compound & symmetry & system & method & mean atomic volume [A^3/atom] & measured \\
\hline
chalcopyrite CuBSe$_{2}$ & - & - & rVV10 & 17.7 & - \\
BiNbO$_{4}$ & Cmc2$_{1}$, #36 & - & SevenNet-0 (machine-learned potential) & 14.6 & BiNbO4 (P-1): volume 13.55 Å³/atom (diffraction) \\
VMo$_{2}$TaS$_{8}$ & Pmm2, #25 & - & HSE06+D3(BJ) & 16.8 & - \\
InGa5B2As8 & R3m & - & r2SCAN+SOC & 21.2 & - \\
Cs$_{4}$AuCuAs$_{2}$ & C2/m, #12 & pressure: 6 GPa & PET-OMat-S (machine-learned potential) & 29.5 & - \\
Mo$_{2}$Ir & I4/mmm, #139 & - & vdW-DF2 & 16.5 & - \\
Rb$_{5}$H$_{4}$Cl & Immm, #71 & - & DFT (PBEsol) & 28.4 & - \\
Ti$_{2}$Pt$_{3}$ & I4/mmm, #139 & - & DFT (r2SCAN) & 15.3 & - \\
MgCd2Zn3O6 & P3m1 & - & PBEsol+D3(BJ) & 12.9 & - \\
tetragonal Ag2ZnTiTe4 & I-4, #82 & - & DFT (PBEsol) & 29.7 & - \\
In$_{3}$AlAs$_{3}$Sb & R3m, #160 & - & PET-MAD-S 1.6 (machine-learned potential) & 28.5 & - \\
PdNi2Al & P4/mmm & -1% uniaxial strain along [001] & DFT (r2SCAN) & 12.2 & - \\
MgSiO$_{3}$ post-perovskite & - & - & vdW-DF-C09 & 8.3 & MgSiO3 (Pbca): volume 10.41 Å³/atom (diffraction) \\
GeS$_{2}$ & I-42d, #122 & pressure: 4 GPa & PET-OMat-S (machine-learned potential) & 21.4 & GeS2 (I-42d) at ambient pressure: volume 22.88 Å³/atom (diffraction) \\
Ga$_{2}$C & P-3m1, #164 & - & PET-MAD-S 1.6 (machine-learned potential) & 13.0 & - \\
ZrCuGe$_{2}$ & P4/nmm, #129 & - & OFR2 & 16.2 & - \\
Rb3TlCl4 & I4/mmm & +1.5% biaxial strain in the (100) plane & r2SCAN+SOC & 36.2 & - \\
Li$_{2}$CdSiSeSTe$_{2}$ & Cm, #8 & - & DFT (PBEsol) & 25.4 & - \\
TiB3 & C2/m & - & DFT (PBEsol) & 8.3 & - \\
RaInO6I & P312 & - & GAM & 17.3 & - \\
ordered Si$_{1.5}$Ge$_{0.5}$C$_{3}$ & Cm, #8 & - & DFT (r2SCAN) & 10.2 & - \\
Sr2AuAl7 & P-4m2 & - & OFR2 & 21.4 & - \\
Y$_{2}$HfO$_{3}$ & I4/mmm, #139 & - & HISS & 13.1 & - \\
K$_{3}$Zn$_{2}$F$_{7}$ & I4/mmm, #139 & - & MS0 & 14.7 & volume 14.60 Å³/atom (diffraction) \\